BLYP gives La3LuSe6 (#58) a lattice constant a of 15.101 angstrom, a unit-cell edge length b of 18.168 angstrom and a c-axis length of 4.266 angstrom. Experiment gives it a = 14.62, b = 17.574, c = 4.154 Å (single crystal, 193 K, single-crystal X-ray diffraction, on the paper's own axes).